Computed values

cubic TiSrO3 by r²SCAN0 → C33 381 GPa, C44 135 GPa, C66 135 GPa [experiment: C44 123.6 GPa (single crystal, 293 K, ultrasonic)]
matlockite-type SrClF by RPBE → C33 46.5 GPa, C44 18.8 GPa, C66 20.6 GPa [experiment: C33 76.8 GPa (ultrasonic and Brillouin scattering), C44 28.7 GPa (ultrasonic and Brillouin scattering), C66 31.5 GPa (ultrasonic and Brillouin scattering)]
Mn2BaP2 (I4/mmm) by HSEsol → C33 91.1 GPa, C44 27.8 GPa, C66 43.0 GPa
C15 Cr2Nb by SCAN → C33 300 GPa, C44 65.4 GPa, C66 65.4 GPa
grossular (Al2Ca3Si3O12) by PBE0 → C33 319 GPa, C44 103 GPa, C66 103 GPa [experiment: C44 105 GPa (295 K, Brillouin scattering)]
D024 Ni3Ti by DFT-HSE06 → C33 389 GPa, C44 91.8 GPa, C66 115 GPa
gamma′-Ni3Al (Pm-3m) by r²SCAN+D4 → C33 283 GPa, C44 159 GPa, C66 159 GPa [experiment: C44 120 GPa (γ')]
zinc-blende BP by vdW-DF3-opt2 → C33 342 GPa, C44 186 GPa, C66 186 GPa [experiment: C44 160 GPa (zincblende, 298 K, Brillouin scattering)]
β-FeB by rVV10 → C33 506 GPa, C44 204 GPa, C66 196 GPa
famatinite-type Cu3SbSe4 by DFT (LDA) → C33 94.7 GPa, C44 32.5 GPa, C66 29.3 GPa
zinc-blende CdSe by r²SCANh → C33 64.6 GPa, C44 22.9 GPa, C66 22.9 GPa
MAX-phase GaTi2N by B3LYP → C33 290 GPa, C44 115 GPa, C66 122 GPa